## MoWN₂ in Amm2, No. 38
r2SCAN+D3(BJ)+SOC results
V/N: 10.1 Å³ per atom

## PbO₂ in Pnnm, No. 58, at 4.5 GPa
DFT (PBEsol) results
V/N: 13.6 Å³ per atom
expt.: PbO2 (P42/mnm) at ambient pressure: volume = 13.88 Å³/atom (diffraction)